Simulation summary

With r²SCAN, we obtain for SrCuNb2O6F (#119) a field gradient Vzz (Sr) of -2.45 ×10²¹ V/m², a field gradient's asymmetry (Sr) of 0.00, a quadrupole coupling size (Sr) of 18.1 MHz, a highest NQR line (Sr) of 3.01 MHz, a field gradient Vzz (Cu) of 5.65 ×10²¹ V/m² and a field gradient's asymmetry (Cu) of 0.00. Calculations on CaAg11Al (#12) with r²SCAN yield a resistivity times mean free path along worst axis of 17.3 ×10⁻¹⁶ Ω m². Calculations on NaLi3Ru2O6 (#12) with HSE06 yield a computed least direct gap of 1.36 eV. With r²SCAN+U, we obtain for FeV6Sb3O24 (#146) a field gradient Vzz (Fe) of -0.46 ×10²¹ V/m² and a field gradient's asymmetry (Fe) of 0.00. Calculations on Sc6AlSn (#123) with r²SCAN yield a log moment slope with log volume of 0.45 and a hydrostatic bulk modulus of 67.3 GPa. With r²SCAN+rVV10, we obtain for BaSrCuAl (#160) an interband ε2 (3 eV) of 2.8 and an interband ε2 (5 eV) of 2.6. Calculations on the Mössbauer hyperfine parameters of 121Sb in Pt3In2Sb (#63) with r²SCAN yield an isomer shift against InSb (Sb) of 0.67 mm/s, a quadrupole coupling (Sb) of -1.34 mm/s, a field gradient Vzz (Sb) of 3.06 ×10²¹ V/m² and a field gradient's asymmetry (Sb) of 0.01. With r²SCAN, we obtain for Ba2SrCaAg (#123) a formation energy of -0.06 eV per atom. With r²SCAN, we obtain for YPtGa (Pnma) an interband ε2 (0.5 eV) of 76, an interband ε2 (0.75 eV) of 57, an interband ε2 (1 eV) of 34, an interband ε2 (1.25 eV) of 22, an interband ε2 (1.5 eV) of 14 and an interband ε2 (2 eV) of 13. Calculations on In2Ge3Br8 (#12) with r²SCAN+rVV10 yield a volume of 32.8 Å³ per atom. With r²SCAN + SOC, we obtain for Na2CaHf3O8 (#160) a valence spin splitting of 1 meV and a conduction spin splitting of 0.00 meV. Calculations on monoclinic Li2MnO3 with r²SCAN+U yield a gap slope with pressure of 26.9 meV/GPa, a computed gap slope with log volume of -3.36 eV, a computed least direct gap slope with log volume of -3.54 eV, a log moment slope with log volume of 0.29 and a hydrostatic bulk modulus of 125 GPa. Experimentally, KC2O2N5 (P-1) has a volume of 12.72 Å³/atom (100 K, diffraction). Calculations on KC2O2N5 (P-1) with r²SCAN yield a volume of 13.0 Å³ per atom. With r²SCAN shifted to the HSE06 gap, we obtain for K2AgF4 (P21/c) a refractive index at long wavelengths of 1.52, an electronic permittivity of 2.31, a refractive index at 589 nm of 1.54, a birefringence at long wavelengths of 0.122, a birefringence at 589 nm of 0.142 and a Abbe number of 29. Calculations on the Mössbauer hyperfine parameters of 193Ir in Y2Ir3Si4 (#64) with r²SCAN yield a mean isomer shift against Ir metal of 0.30 mm/s. Calculations on Y6ZnTe3Se2 (#12) with r²SCAN+rVV10 yield an interband ε2 (3 eV) of 5.5 and an interband ε2 (5 eV) of 7.8.